Calculations on tetragonal Ta4Ti4SeS3 (space group I4mm, tetragonal) with rVV10 yield a volume of 17.9 Å³/atom. With HSE06+D3(BJ), we obtain for trigonal Pt3SnHfSe10 (space group P3m1, trigonal) (at p = 1.5 GPa) a volume of 20.6 Å³/atom. Calculations on Pt5S3Se5Te2 (space group P3m1) (at 6 GPa) with r²SCAN+D3(BJ) yield a volume of 18.8 Å³/atom. With TM, we obtain for trigonal TiSi2C3 (space group P3m1, trigonal) a volume of 11.2 Å³/atom. Calculations on YAu2 (space group I4/mmm) with rev-vdW-DF2 yield a volume of 20.7 Å³/atom. Calculations on monoclinic MoVNbO8 (space group Cm, monoclinic) with HSE06 yield a volume of 13.5 Å³/atom. As measured, Ge (Fd-3m) at ambient pressure has a volume of 22.63 Å³/atom (298 K, diffraction). Calculations on diamond-cubic Ge (space group Fd-3m) (at 3 GPa) with PBEsol yield a volume of 21.9 Å³/atom. With vdW-DF, we obtain for trigonal Zn2LaBaSi2 (space group P-3m1, trigonal) a volume of 26.1 Å³/atom. Calculations on orthorhombic Al2In2NP3 (space group Amm2, orthorhombic) (-1.5% biaxial strain parallel to (001)) with r²SCAN yield a volume of 19.8 Å³/atom. In experiments on unstrained Ti (P63/mmc), the volume is 17.64 Å³/atom (diffraction). With vdW-DF, we obtain for hcp Ti (+1.2% biaxial strain parallel to (10-10)) a volume of 18.1 Å³/atom. With PBEsol, we obtain for rhombohedral AlGa3InN5 (space group R3m, rhombohedral) (+0.8% biaxial strain parallel to (0001)) a volume of 12.1 Å³/atom. Calculations on Y2RhPd (space group Fm-3m) with r²SCAN yield a volume of 20.7 Å³/atom.